First-principles data

r2SCAN run on Co4PdS8 (C2/m) finished: magnetic moment = 0.0 μB/atom
r2SCAN+U run on MnV3O9 (C2/c, #15) finished: magnetic moment = 0.0 μB/atom
r2SCAN run on Ni6InAs (P4/mmm, #123) finished: magnetic moment = 0.0 μB/atom
r2SCAN run on Fe2Co (I4/mmm, #139) finished: magnetic moment = 2.5 μB/atom
r2SCAN run on Ru2VGe (Fm-3m) finished: magnetic moment = 0.2 μB/atom
r2SCAN+rVV10 run on CdIn2NpCl8 (P2/m, #10) finished: magnetic moment = 0.0 μB/atom
r2SCAN run on La4RuAu3 (P4/mmm) finished: magnetic moment = 0.0 μB/atom
r2SCAN run on Cu2SF (R-3m) finished: magnetic moment = 0.0 μB/atom
r2SCAN+U+rVV10 run on CsMnMoCl6 (P312) finished: magnetic moment = 0.9 μB/atom
r2SCAN run on Sc5Ga2Ge2 (Cmce) finished: magnetic moment = 0.0 μB/atom
r2SCAN+rVV10 run on CsEuZnTe3 (Cmcm, #63) finished: magnetic moment = 0.0 μB/atom
r2SCAN run on Y4RhIr (C2/c, #15) finished: magnetic moment = 0.1 μB/atom
r2SCAN run on HfNb3Cr8 (P3m1, #156) finished: magnetic moment = 0.0 μB/atom
r2SCAN run on Y5Co2In4 (Pbam, #55) finished: magnetic moment = 0.0 μB/atom
r2SCAN+U run on NaAgPuBr6 (P-31c, #163) finished: magnetic moment = 0.4 μB/atom
r2SCAN+U run on RbPbNpCl6 (P-31c) finished: magnetic moment = 0.4 μB/atom
r2SCAN run on RuSbO4 (P2_1/c, #14) finished: magnetic moment = 0.0 μB/atom
r2SCAN+rVV10 run on RbCuAsCl6 (C2, #5) finished: magnetic moment = 0.1 μB/atom
r2SCAN run on ZrCoAs2 (P4/nmm, #129) finished: magnetic moment = 0.0 μB/atom
r2SCAN run on La3Ni (Pnma, #62) finished: magnetic moment = 0.1 μB/atom
r2SCAN run on Ba3SrRh2O9 (P-3m1) finished: magnetic moment = 0.3 μB/atom
r2SCAN run on FeNiPd4 (C2/m, #12) finished: magnetic moment = 0.9 μB/atom
r2SCAN+rVV10 run on C18H10Cr2O6 (P2_1/c, #14) finished: magnetic moment = 0.0 μB/atom
r2SCAN run on GdRh3C (Pm-3m, #221) finished: magnetic moment = 0.0 μB/atom; vs measured: saturation moment per atom 1.368 μB (cubic perovskite, ceramic, 2 K, isothermal magnetisation)
r2SCAN run on AmZn3As3 (P6_3/mmc, #194) finished: magnetic moment = 0.0 μB/atom
r2SCAN+rVV10 run on C16H12O11U (P-1, #2) finished: magnetic moment = 0.0 μB/atom
r2SCAN run on Co4InSe8 (F-43m, #216) finished: magnetic moment = 0.0 μB/atom
r2SCAN run on Mn2ZnC (P6_3/mmc, #194) finished: magnetic moment = 0.0 μB/atom
r2SCAN run on LiPuO3 (Pnma) finished: magnetic moment = 0.6 μB/atom
r2SCAN+rVV10 run on C24H30Fe4O14 (P-1, #2) finished: magnetic moment = 0.0 μB/atom
r2SCAN run on WFeB (Pnma) finished: magnetic moment = 0.0 μB/atom
r2SCAN+rVV10 run on Ce3OsI3 (P2_1/m, #11) finished: magnetic moment = 0.0 μB/atom